{"formula": "1T-TiS2", "sg": "P-3m1", "xc": "SCAN+rVV10", "volume [Å3/atom]": 19.2, "expt.": "volume = 19.14 Å³/atom (diffraction)"}
{"formula": "UIr3B2", "sg": "P6/mmm", "case": "+1.5% uniaxial deformation along [0001]", "xc": "r2SCAN", "remark": "doubtful", "minimum optical phonon frequency ω_min at the Γ point (imaginary modes negative) [1/cm]": 56.27}
{"formula": "Ta4Pt5Pd", "sg": "P4/mmm", "case": "+4.5% uniaxial deformation along [100]", "xc": "r2SCAN+rVV10", "average DOS within approximately ±0.2 eV of the Fermi level [states/eV per atom]": 0.696, "axial stress under uniaxial loading (tensile positive) [GPa]": 10.05}
{"formula": "Zr8FeCoZn2", "sg": "I4/mmm", "xc": "HSE06", "average DOS within approximately ±0.4 eV of the Fermi level [states/eV per atom]": 0.606, "spin polarisation near the Fermi level [%]": -14.92, "maximum atom-resolved spin moment [μ_B]": 2.172}
{"formula": "W2VS5Te", "sg": "P3m1", "case": "at the lattice parameters of W2ZrS5Te", "xc": "LDA", "total magnetic moment per atom [μB/atom]": 0.05}
{"formula": "SrAg2S2", "sg": "I4_1/amd", "xc": "HSE06", "a [Å]": 6.160, "lattice parameter c [Å]": 12.81, "crystallographic density Dx [g cm⁻³]": 5.023, "average nearest-neighbor distance [Å]": 2.504}
{"formula": "Nb15Sn", "sg": "Pm-3m", "xc": "MACE-MPA-0 (machine-learned potential)", "remark": "without LO-TO splitting", "highest-frequency Γ mode without LO–TO splitting [1/cm]": 212}
{"formula": "ordered In0.2Sc0.8N", "sg": "R-3m", "xc": "PET-OMat-S (machine-learned potential)", "minimum optical phonon frequency ω_min at the Γ point (imaginary modes negative) [1/cm]": 94.43}
{"formula": "ZnMn2CrO6", "sg": "R3", "case": "under biaxial strain of +1.5% in the (0001) plane", "xc": "r2SCAN", "a [Å]": 5.064, "lattice parameter c [Å]": 13.36, "crystallographic density Dx [g cm⁻³]": 5.429, "average nearest-neighbor distance [Å]": 1.951, "shortest Mn–neighbor distance in the first coordination shell [Å]": 1.932, "longest Mn–neighbour distance in the first coordination sphere [Å]": 2.031}
{"formula": "Cs4IrS4", "sg": "C2/m", "case": "-1.5% uniaxial deformation along [100]", "xc": "revPBE0", "remark": "not the ground state", "maximum atom-resolved spin moment [μ_B]": 1.494}
{"formula": "Mg3Nb2O8", "sg": "C2/m", "case": "-3% uniaxial deformation along [100]", "xc": "HSE06", "absorption edge at α = 10 μm⁻¹ [eV]": 6.364, "optical reflectance for 589 nm light [%]": 9.940, "index of refraction n for 589 nm light": 1.921, "absorption index k at 589 nm": 0.000, "index of refraction n for 193 nm light": 2.658, "absorption index k at 193 nm": 0.187}
{"formula": "CuAgGeS3", "sg": "Cm", "case": "under biaxial strain of -2.25% in the (001) plane", "xc": "HSE06", "calculated Eg^dir [eV]": 0.793}
{"formula": "K2In2S3Te", "sg": "C2", "case": "under biaxial strain of -1% in the (010) plane", "xc": "PET-OMat-S (machine-learned potential)", "volume [Å3/atom]": 33.0}
{"formula": "Pt2Ge2TeSe", "sg": "P2_1", "case": "-1% uniaxial deformation along [010]", "xc": "PET-OMAD-S (machine-learned potential)", "volume [Å3/atom]": 19.3}
{"formula": "Rb2CaMgAs2", "sg": "P-4m2", "xc": "r2SCAN", "Hill-averaged shear modulus GH [GPa]": 14.72, "VRH-averaged elastic modulus E [GPa]": 37.11, "single-crystal elastic constant C11 [GPa]": 54.52, "single-crystal elastic constant C12 [GPa]": 12.18, "single-crystal elastic constant C13 [GPa]": 15.42}
{"formula": "Cu3In2", "sg": "P-3m1", "xc": "PBEsol", "volume [Å3/atom]": 16.4}
{"formula": "Cu2ZnTiTe4", "sg": "Aem2", "xc": "MACE-MPA-0 (machine-learned potential)", "volume [Å3/atom]": 28.5}
{"formula": "Co3Ga", "sg": "Pm-3m", "case": "-1% biaxial strain in the (001) plane", "xc": "PBEsol+SOC", "average DOS within approximately ±0.2 eV of the Fermi level [states/eV per atom]": 1.595, "maximum atom-resolved spin moment [μ_B]": 1.361, "magnitude of the largest atomic orbital magnetic moment [μ_B]": 0.088}
{"formula": "Cr2NbWN4", "sg": "P3m1", "case": "+0.8% biaxial strain in the (0001) plane", "xc": "r2SCAN", "ε⊥ (normal to the (0001) plane) [%]": -0.656}
{"formula": "Rh4Ni3", "sg": "Cm", "case": "under an applied pressure of 7.5 GPa", "xc": "r2SCAN", "a [Å]": 8.234, "lattice parameter b [Å]": 3.640, "lattice parameter c [Å]": 5.771, "crystallographic density Dx [g cm⁻³]": 11.39, "average nearest-neighbor distance [Å]": 2.534, "shortest Ni–neighbor distance in the first coordination shell [Å]": 2.510}
{"formula": "ordered Sn0.5Si0.5Pb3", "sg": "Amm2", "xc": "PET-OMAD-S (machine-learned potential)", "minimum optical phonon frequency ω_min at the Γ point (imaginary modes negative) [1/cm]": 14.95}
{"formula": "TiNbNi2Zn2", "sg": "P-3m1", "case": "under biaxial strain of +1.5% in the (0001) plane", "xc": "r2SCAN", "a [Å]": 4.318, "lattice parameter c [Å]": 5.088, "crystallographic density Dx [g cm⁻³]": 7.862, "average nearest-neighbor distance [Å]": 2.511, "shortest Zn–neighbor distance in the first coordination shell [Å]": 2.494, "longest Zn–neighbour distance in the first coordination sphere [Å]": 2.819}
{"formula": "CsGaCl3", "sg": "Fm-3m", "xc": "SevenNet-0 (machine-learned potential)", "bulk elastic modulus [GPa]": 21}
{"formula": "Mn3Sn", "sg": "Fm-3m", "xc": "r2SCAN+rVV10", "remark": "not the ground state; doubtful", "orbital moment m_orb of the most strongly magnetic element [μ_B]": 0.008}